Computed values

BaSb2O6 [P-31m, trigonal], hydrogen interstitial defect (H_i)
functional: r2SCAN, against HSE06's band edges
donor ionization energy: 0.95 eV
min(ET − EV, EC − ET) for the deepest defect level: 0.95 eV
defect formation energy of the +1 hydrogen interstitial at the valence band edge with respect to gaseous H2: -2.36 eV

Ba2Ca3O(O2)4 [C2]
functional: r2SCAN
V/N: 14.5 Å³/atom

Ba2MgTeO6 [P-3m1, trigonal]
functional: r2SCAN
V/N: 13.8 Å³/atom

MgTa2O6 [C2/m, monoclinic]
functional: HSE06
calculated smallest direct band-gap energy Eg,dir: 6.19 eV
calculated Eg^SOC: 6.15 eV
ρ: 7.18 g/cc
decomposition energy (negative if stable): 81 meV/atom
experimental value: MgTa2O6 (P42/mnm): optical gap = 4.28 eV (at an unstated temperature, from the absorption edge in transmission, on a single crystal)

Rb3Li2ZnAsTe2 [Pmmn, orthorhombic]
functional: HSE06+D3
ΔEf: -0.97 eV/atom

Ga3AlN4 [Cm, monoclinic]
functional: HSE06
calculated smallest direct band-gap energy Eg,dir: 3.71 eV
calculated Eg^SOC: 3.70 eV
experimental value: Al0.25Ga0.75N (alloy): optical gap = 4.2 eV (film, nanostructure, 10 K, approximate absorption edge, waveguide layer in GaN quantum dot heterostructure, photoluminescence excitation); Ga3AlN4 (alloy, P63mc): band gap = 3.95 eV (film, 106 nm, 300 K, spectroscopic ellipsometry)

RaAcS2 [R-3m, rhombohedral]
functional: PBEsol
ρ: 7.07 g/cc
decomposition energy (negative if stable): 12 meV/atom
D(EF): 0.38 per eV per atom

NiIrGe2(101) [Pmn2_1, orthorhombic]
functional: r2SCAN
hydrogen adsorption energy calculated with the r²SCAN functional: -0.45 eV